Task: estimate the DFT (r2SCAN) result for LaH2 (space group Fm-3m) (on the lattice of LuH2) (remark: without LO-TO splitting).
Answer: top optical phonon 1382 cm-1

Task: estimate the DFT (LDA) result for O6 Pb1 Sr1 Zr2 (space group Fm-3m, no. 225) (remark: without LO-TO splitting).
Answer: top optical phonon 867 cm-1

Task: estimate the Vashishta (force field) result for wurtzite InP (space group P63mc, no. 186) (-1% biaxial strain in the (0001) plane) (remark: without LO-TO splitting).
Answer: top optical phonon 362 cm-1
Experiment gives unstrained InP (zincblende, F-43m) a highest zone-centre phonon of 308.2 cm⁻¹ (4.2 K, quoted from earlier work).

Q: What does DFT-PBEsol give for Ga1 N6 Y5 (space group P-6m2, no. 187) (remark: without LO-TO splitting)?
A: The top optical phonon is 725 cm-1.

Q: What does GFN1-xTB (tight binding) give for Mo1 Nb1 Se8 W2 (space group P-6m2, no. 187) (remark: doubtful: it relaxed to a cell whose proportions differ from the given one's by over 8%; without LO-TO splitting)?
A: The top optical phonon is 304 cm-1.

Task: estimate the MACE-MPA-0 (machine-learned potential) result for Al3 As1 N1 P1 (space group Cm, no. 8) (remark: without LO-TO splitting).
Answer: top optical phonon 583 cm-1

Task: estimate the MACE-MPA-0 (machine-learned potential) result for a sheet of CrCl3 (remark: without LO-TO splitting).
Answer: top optical phonon 353 cm-1

Task: estimate the rev-vdW-DF2 result for Se1 Te1 W1 (space group P-6m2, no. 187) (-1% biaxial strain in the (0001) plane) (remark: without LO-TO splitting).
Answer: top optical phonon 290 cm-1